Crystal & Space group & Theory & Result & expt. \\
\hline
δ-MoN & P6_3mc & PBEsol, at 300 K with vibrations, on the crystal relaxed again in that & atomic volume 9.9 Å³ per atom & volume 10.01 Å³/atom (diffraction) \\
rock-salt EuTe & Fm-3m & PBE0 & Debye temperature 189 K & Debye temperature 189 K (NaCl type, from elastic constants) \\